Calculated properties

WMoN2 (space group P3m1, #156) by GGA-PBEsol (remark: without LO-TO splitting) => highest-frequency Γ mode without LO–TO splitting 740 1/cm
Si7C (space group P-43m, #215) by GFN1-xTB (tight binding) => volume 18.9 Å³ per atom
PbSbAsO6 (space group P312, #149) by r²SCAN => average electron effective mass 0.38 m₀
PtPdGeSi (space group Pmc21, #26) by PET-OMAD-S (machine-learned potential) => heat of formation -0.59 eV atom⁻¹
Mg2SnSiN4 (space group I-4, #82), neutral native magnesium interstitial (Mg_i), supercell size: 32 atoms, reference: pure elements by revPBE (remark: doubtful: it includes the strain energy of another functional's geometry) => defect formation energy 5.57 eV
Pt2Pd4Si3 (space group Amm2, #38) by GGA-PBEsol (remark: doubtful) => DOS within ~0.4 eV of E_F 0.199 states/eV per atom
Si2GeN4 (space group I-42d, #122) by RPBE (remark: doubtful: it includes the strain energy of another functional's geometry) => heat of formation -0.55 eV atom⁻¹
wurtzite AlP (space group P63mc), (11-20) surface, 7.7 Å film by HSE => E_vac − E_CBM 3.75 eV
B2 MgTl (space group Pm-3m), Sn substituting for Tl, 25% Sn by DFT-LDA => DOS within ~0.4 eV of E_F 0.418 states/eV per atom
PbGe2Si3C6 (space group P31m, #157) by GGA-PBEsol => m_h* (harmonic average over directions) 0.498 m₀, G_H 142.2 GPa, Hill Young's modulus E_H 339.9 GPa, ω_max(Γ) of the simulation cell 805.1 1/cm, formation energy referenced to the P3m1 phases of GeSiC2 and PbSiC2 -10.21 meV per atom, Poisson's ratio ν_H in the Hill approximation 0.195
VSe2 (space group P-3m1, #164), sheet, 3-layer-thick film by rev-vdW-DF2 => electron work function 5.31 eV; vs measured: VSe2 (P-3m1): work function = 5 eV (film, 1 layer, 300 K, synchrotron photoemission)
Hg2GeSe4 (space group C2, #5) by GGA-PBE => volume 28.2 Å³ per atom; vs measured: Hg2GeSe4 (I-4): volume = 25.93 Å³/atom (diffraction)